1. Ga<sub>2</sub>InSc<sub>7</sub>S<sub>12</sub> (P-1): r2SCAN+rVV10 magnetic moment per atom 0.0 Bohr magnetons per atom
2. Mo<sub>3</sub>Hf<sub>12</sub>C<sub>14</sub> (Cm), no spin: r²SCAN V/N 12 A^3/atom
3. LaY2In3O9 (P63): HSE06 computed bandgap energy 3.6 eV
4. In<sub>2</sub>HgSe<sub>4</sub> (I-42m): HSE06 computed bandgap energy 1.4 eV [expt.: In2HgSe4 (I-4): band gap = 1.45 eV]